DFT results

With r2SCAN, we obtain for Hf2(CN2)N2 in P-3m1, trigonal a mean linear thermal expansion at 300 K of 7.1 ppm/K, a mean linear thermal expansion from 300 to 1000 K of 8.1 ppm/K, a fully quasi harmonic thermal expansion at 300 K of 7.4 ppm/K, a mean Gruneisen parameter at 300 K of 1.63, a thermal pressure at 300 K of 3.7 MPa/K and a zero point swelling of 0.61 % of volume.
With r2SCAN, we obtain for CrB-type HfPt a mean linear thermal expansion at 300 K of 7.9 ppm/K, a mean linear thermal expansion from 300 to 1000 K of 8.1 ppm/K, a fully quasi harmonic thermal expansion at 300 K of 8.3 ppm/K, an electrons part of thermal expansion of 0.1 ppm/K, a mean Gruneisen parameter at 300 K of 1.99 and a thermal pressure at 300 K of 4.4 MPa/K.
Experimentally, BaCu3O4 (Cmmm) has a volume of 14.97 Å³/atom (diffraction). With r2SCAN, we obtain for BaCu3O4 in Cmmm, orthorhombic a mean linear thermal expansion at 300 K of 11.8 ppm/K, a fully quasi harmonic thermal expansion at 300 K of 12.4 ppm/K, a mean Gruneisen parameter at 300 K of 0.96, a thermal pressure at 300 K of 2.2 MPa/K, a zero point swelling of 0.67 % of volume and a volume at 300 K of 15.15 Å³/atom.
Calculations on rutile molybdenum(IV) oxide with r²SCAN+U yield a mean linear thermal expansion at 300 K of 4.1 ppm/K, a mean linear thermal expansion from 300 to 1000 K of 5.3 ppm/K, a fully quasi harmonic thermal expansion at 300 K of 4.1 ppm/K, a mean Gruneisen parameter at 300 K of 1.05, a thermal pressure at 300 K of 2.9 MPa/K and a zero point swelling of 0.59 % of volume.
Calculations on Heusler Ni2TaAl with r2SCAN yield a mean linear thermal expansion at 300 K of 10.0 ppm/K, a mean linear thermal expansion from 300 to 1000 K of 10.5 ppm/K, a fully quasi harmonic thermal expansion at 300 K of 10.6 ppm/K, an electrons part of thermal expansion of 0.1 ppm/K, a mean Gruneisen parameter at 300 K of 2.07 and a thermal pressure at 300 K of 6.2 MPa/K.
Calculations on kesterite CZGeS in I-4, tetragonal with r2SCAN yield a mean linear thermal expansion at 300 K of 10.0 ppm/K, a mean linear thermal expansion from 300 to 1000 K of 11.0 ppm/K, a fully quasi harmonic thermal expansion at 300 K of 10.5 ppm/K, a mean Gruneisen parameter at 300 K of 1.21, a thermal pressure at 300 K of 2.4 MPa/K and a zero point swelling of 0.62 % of volume.
With r2SCAN, we obtain for GaAl3As4 in P-43m, cubic a mean linear thermal expansion at 300 K of 5.0 ppm/K, a mean linear thermal expansion from 300 to 1000 K of 5.8 ppm/K, a fully quasi harmonic thermal expansion at 300 K of 5.1 ppm/K, a mean Gruneisen parameter at 300 K of 0.69, a thermal pressure at 300 K of 1.1 MPa/K and a zero point swelling of 0.42 % of volume.
Calculations on GdTa7O19 in P-6c2, hexagonal with r2SCAN yield a mean linear thermal expansion at 300 K of 5.8 ppm/K, a mean linear thermal expansion from 300 to 1000 K of 6.9 ppm/K, a fully quasi harmonic thermal expansion at 300 K of 6.5 ppm/K, a mean Gruneisen parameter at 300 K of 1.39, a thermal pressure at 300 K of 3.5 MPa/K and a zero point swelling of 0.55 % of volume.